DFT results

When W₄Se₅O₃ (space group Cm) is calculated with HSEsol, the calculated band gap is 1.1 eV.
We ran DFT-r2SCAN on Ru3Pt2Ni (space group C2/m) and found that its Debye temperature from elastic constants is 441.2 K.
We ran PET-OMat-S (machine-learned potential) on Ni₃Cu₃Ga₂ (space group Pmmm) and found that its bulk modulus is 155 GPa.
When ordered In₀.₅Ga₀.₅Bi (space group Amm2) is calculated with DFT-r2SCAN, the D(E) averaged from about 0.4 eV below to about 0.4 eV above EF is 0.105 states/eV per atom.
We ran vdW-DF-cx on Zr₄AgC₂Bi (space group P-6m2) and found that its D(E) averaged from about 0.2 eV below to about 0.2 eV above EF is 0.619 states/eV per atom.
When tungsten tetraboride (space group Immm) (+3.38% shear deformation between [100] and [010]) is calculated with HISS+SOC, the calculated band gap is 0.0 eV.
We ran MS0 on Mo2ZnN (space group P63/mmc) and found that its formation enthalpy is -0.1 eV per atom.
When FeAg₃F₇ (space group Cmmm) (+5.4% shear deformation between [100] and [001]) is calculated with DFT-PBEsol, the D(E) averaged from about 0.4 eV below to about 0.4 eV above EF is 0.518 states/eV per atom, the spin polarization near the Fermi level is 34.52 %, the largest atomic spin magnetic moment is 3.983 Bohr magnetons, the E(ε) − E(0) is 1.063 meV/atom and the tangential stress is 0.573 GPa.
We ran PBEsol+D3(BJ) on NaLaPb₂O₆ (space group P4/mmm) (remark: doubtful: it includes the strain energy of another functional's geometry) and found that its formation enthalpy is -1.6 eV per atom.
We ran DFT (LDA) on BaCu4As2 (space group R-3m) (+1.6% biaxial strain in the (0001) plane) and found that its calculated band gap is 0.0 eV.
When CaPt₄In₂Sn (space group R-3m) is calculated with DFT-r2SCAN, the D(E) averaged from about 0.2 eV below to about 0.2 eV above EF is 0.339 states/eV per atom.
When YPd₅Se (space group P4/mmm) (uniaxially strained by -1.5% along [001]) is calculated with PET-OMAD-S (machine-learned potential), the volume is 17 A^3/atom.
When a two-dimensional crystal of ScGeBiTe₄ (isotropic in-plane strain of +0.5%) is calculated with DFT-r2SCAN (remark: doubtful), the ionization potential is 6.0 eV.
When unstrained FeAl (Pm-3m) is measured, the band gap is 0 eV (metallic, no gap). When B2 iron monoaluminide (uniaxially strained by +1% along [110]) is calculated with DFT-PBEsol, the calculated band gap is 0.0 eV.
When CsB₃S₅ (space group P1) is calculated with BLYP+D3(BJ), the CBM effective mass is 1.22 m0.
We ran DFT-HSE06 on barium cuprate (space group Cmmm) (uniaxially strained by +0.8% along [010]) and found that its E(ε) − E(0) is 0.700 meV/atom and its uniaxial stress σ (positive in tension) is 1.832 GPa.